{"formula": "ordered SnS1.25Se0.75", "sg": "R3m", "xc": "HSE06@PBE", "computed widest gap near the Fermi level [eV]": 1.201, "computed gap between filled and empty levels [eV]": 1.201, "experimental value": "SnS1.25Se0.75 (alloy, P-3m1): optical gap 1.71 eV (300 K, piezoreflectance)"}